DFT results

Experiment gives B4C (R-3m) a longitudinal speed of sound of 14500 m/s (ceramic, sintered, typical value) and a transverse speed of sound of 8.897 km/s (polycrystal, ultrasonic). Experiment gives B4C (rhombohedral, R-3m) a Debye temperature of 1300 K. r²SCAN+rVV10 gives B4C (#8) a longitudinal sound speed cl of 14.4 km/s, a transverse speed of sound of 9.11 km/s and a θD of 1539 K. In experiments on Y3Ga5O12 (Ia-3d), the refractive index is 1.93 (single crystal, at 633 nm). HSEsol gives yttrium gallium garnet (Y3Ga5O12) (remark: of the electrons alone, at long wavelengths) a refractive index of 1.92 and a birefringence of 0.000.